## lacunar spinel Mo₄AlS₈ (F4̄3m), -1.5% biaxial strain in the (001) plane
DFT-PBEsol results
volume: 17.1 Å³ per atom
experimental value: unstrained Mo4AlS8 (F-43m): volume = 17.65 Å³/atom (diffraction)